NiCrO₄ (nickel chromium oxide) (Cmcm, No. 63) | HSE06 hybrid DFT | theoretical energy band gap 3.42 eV
tetragonal HfO₂ | r2SCAN meta-GGA | ρ 10.50 g/cm³ | energy relative to competing phases 48 meV atom⁻¹ | cohesive energy 7.77 eV atom⁻¹; vs lab value: HfO2 (phase not stated): density 10.2 g/cm³, cohesive energy 7.815 eV per atom (heats of formation)
YbMn₂Sb₂ (ytterbium manganese antimonide) (P3̄m1, No. 164) | r2SCAN meta-GGA | maximum local moment m_max 4.20 μB | magnetization 0.00 T | spin polarization ratio at the Fermi energy (absolute value) 0.0 % | energy by which FM order is favored over the best competing order -218 meV per magnetic atom; vs lab value: ordered moment 3.6 μB (for Mn, give or take 0.1, by neutron diffraction)
BiNiO(BO3) (Pnma) | r²SCAN+U | ρ 7.23 g/cm³ | energy relative to competing phases 35 meV atom⁻¹